Calculated properties

At the PBE+D3(BJ) level, the W_Mo^{0} defect in MoWS4 in #160 (24-atom supercell, elemental reference states) shows a formation energy E_f of 0.14 eV.
According to HSE06@PBE, a freestanding sheet of alpha-tin selenide (3L) has an EA of 3.44 eV. When SnSe (orthorhombic (GeS-type, Pnma)) is measured, the electron affinity is 4.03 eV ((100) face, photoemission plus optical absorption).
According to PBE+D3(BJ), Li3As in P6/mmm has a formation enthalpy of -0.56 eV per atom. Experiment gives Li3As (P63/mmc) a formation enthalpy of -340 kJ/mol.
At the DFT-PBE level, a (100) film of WMoGe2Si2 (about 8 Å thick (on the ordered crystal's own axes), with V for the outermost Ge) shows an electronic density of states near the Fermi level (within about 0.2 eV) of 0.778 states/eV per atom, a spin polarization near the Fermi level of 19.87 % and a largest on-site spin moment of 0.929 μ_B.
At the DFT-PBE level, the (1 0 0) surface plane of indium bismuthide in #129 (t_film = 12.4 Å) shows a work function φ of 4.00 eV.
At the DFT (r2SCAN) level, the (0 1 0) surface plane of SnGeSb2Te5 in #8 (t_film = 9.3 Å) shows a surface energy of 0.21 J m⁻².
According to DFT-PBE, the (11-20) surface of MgHgS2 in R3m (4.1 Å film) has an EA of 3.65 eV.
According to DFT-PBE, the (1 1 0) surface plane of B3 aluminum antimonide (t_film = 13.1 Å) has a VBM depth below vacuum of 4.82 eV. Measurements on it find an ionisation energy of 5.15 eV (single crystal, (110) face, photoelectric threshold).
At the optB88-vdW level, the (1 1 0) surface plane of cubic zirconium nitride (t_film = 9.7 Å) (remark: doubtful: it includes the strain energy of another functional's geometry) shows a surface energy of 2.87 J m⁻².
According to DFT-PBE, the (1 0 0) surface plane of NiPdGe2 in #31 (t_film = 3.5 Å) (remark: doubtful: it includes the strain energy of another functional's geometry) has a surface energy of 0.97 J m⁻².
According to GFN1-xTB (tight binding), Ge7C in #215 has an atomic volume of 21.3 Å3/atom.
According to HSEsol, the (001) surface of BeO in P42/mnm (4.0 Å film) has a calculated bandgap energy of 6.36 eV. Experiment gives bulk BeO (P63mc) a band gap of 10.6 eV.
According to DFT-PBE, the v_Br^{0} defect in K3Cl2Br in #164 (36-atom supercell, elemental reference states) has a formation energy E_f of 4.11 eV.
According to DFT-PBE, the (1 0 0) surface plane of MnPBr in #29 (t_film = 8.8 Å) (remark: not the ground state) has a work function φ of 5.82 eV.
According to HSEsol, the Cl_O defect in normal spinel magnesium orthotitanate in #227 (with 12.5% chlorine) has a calculated largest gap near E_F of 2.855 eV, a calculated ε(lowest unoccupied) − ε(highest occupied) of 2.076 eV, a total magnetic moment per cell of 1 μ_B and a largest on-site spin moment of 0.564 μ_B.
According to DFT (r2SCAN), Ca4P2O in I4/mmm has a lattice parameter a of 4.486 Å, a cell length c of 15.04 Å, a mass density of 2.615 g/cm^3, a mean nearest-neighbor separation of 2.525 Å and a minimum interatomic distance of 2.243 Å. Experiment gives it a = 4.497 Å.
According to MS2, β-gallium selenide in #194 has a calculated E_g^dir of 1.294 eV. In experiments on it, the smallest direct gap is 1.97 eV (powder, diffuse reflectance).
According to DFT (LDA), the I_Se defect (site 2 of 3) in Ti2SSe3 in #156 (site fraction 1/12) has an energy of substitution of -0.06 eV.
According to PET-OMat-S (machine-learned potential), the (0 0 1) surface plane of bcc iron in #229 (t_film = 7.0 Å) has a surface energy of 2.67 J m⁻². In experiments on Fe (Im-3m), the mean surface energy is 1.95 J/m².
According to DFT-PBE, InScYN3 in #107 (remark: doubtful) has a total (electronic + ionic) dielectric constant of 108.5.
At the DFT-PBEsol level, P substituting for O (5-fold site) in RbLaTiO4 in I4mm (1 in 20) shows a lattice parameter a of 3.878 Å, a cell length c of 14.78 Å, an average nearest-neighbor distance at the doped site of 2.622 Å and a relative change in mean atomic volume of -2.044 %.
According to WC, CdAu3 in #221 has a calculated bandgap energy of 0.00 eV.
At the DFT-PBEsol level, C substituting for Si in Sn7Si in P-43m (1 in 4) shows an electronic density of states near the Fermi level (within about 0.4 eV) of 0.133 states/eV per atom.
At the DFT-PBEsol level, a freestanding sheet of SnMgGe2O4 (remark: doubtful) shows an EA of 2.92 eV.
According to PBE+D3, Zn4Be2TeS2Se3 in #8 (remark: doubtful: it includes the strain energy of another functional's geometry) has a formation enthalpy of -0.69 eV per atom.
At the HSE06@PBE level, the (0 0 1) surface plane of β-lithium sulfate in #14 (t_film = 8.0 Å) shows an EA of 0.93 eV.
According to DFT-PBEsol, MgRbHBr2 in #47 has a calculated largest gap near E_F of 3.906 eV and a calculated ε(lowest unoccupied) − ε(highest occupied) of 3.906 eV.
According to RPBE, the v_Cl^{0} defect (site 1 of 3) in Na6Cl5Br in #12 (supercell of 36 atoms) has a total magnetic moment per cell of 1.002 μ_B and a largest on-site spin moment of 0.013 μ_B.
At the r2SCAN+D3(BJ) level, a freestanding sheet of bismuth telluroiodide in #186 (4L) (remark: doubtful) shows a VBM depth below vacuum of 4.45 eV.
According to optB88-vdW, MoFeP in Pnma (remark: doubtful: it includes the strain energy of another functional's geometry) has a formation enthalpy of -0.51 eV per atom.
According to AM05, Hg4Cd4SSeTe6 in #25 (remark: doubtful: it includes the strain energy of another functional's geometry) has a formation energy referenced to the Pmm2 phases of Cd8SSeTe6 and Hg8SSeTe6 of 3.730 meV/atom.
According to DFT-PBEsol, Ta substituting for Mo in WMoO6 in P4mm (1 in 4) has an energy of substitution of -1.28 eV.